Computed values

With GGA-PBEsol, we obtain for monoclinic Hg3Cu7 (C2/m, No. 12) (-1.5% uniaxial strain along [001]) (remark: doubtful) an energy relative to the unstrained cell of 1.429 meV/atom.

With SCAN, we obtain for tetragonal Ta2Cr (I4/mmm, No. 139) a calculated band gap of 0.00 eV.

With vdW-DF-cx, we obtain for monoclinic NaLa2TlTe4 (P2/m, No. 10) a calculated band gap of 1.09 eV.

Calculations on Ge6Se5Te (C2/m) (+3% uniaxial strain along [100], other dimensions held) with r²SCAN (remark: doubtful: the gap is so narrow that the bands may be crossed or inverted) yield a calculated smallest direct gap of 0.244 eV.

Calculations on triclinic C10H6F6N2O2 (P-1, No. 2) (at 6 GPa) with rVV10 (remark: doubtful: the cell isn't fully relaxed) yield a volume of 8.2 Å³/atom. Measurements on C10H6F6N2O2 (P-1) at ambient pressure find a volume of 10.64 Å³/atom (294 K, diffraction).

Calculations on tetragonal CaPb2Se3 (I4/mmm, No. 139) with LDA yield a calculated smallest direct gap of 0.943 eV.

With GGA-PBEsol, we obtain for monoclinic Nb2CrMn3Ni6 (C2/m, No. 12) (on the lattice of Nb2CrMn3Ru6) a density of states within about 0.4 eV of the Fermi level of 1.107 states/eV per atom, a spin polarisation near the Fermi level of -19.84 % and a largest spin moment on one atom of 3.579 μB.

With MACE-MPA-0 (machine-learned potential), we obtain for tetragonal MgCu2TiTe4 (I-4, No. 82) a volume of 29.7 Å³/atom.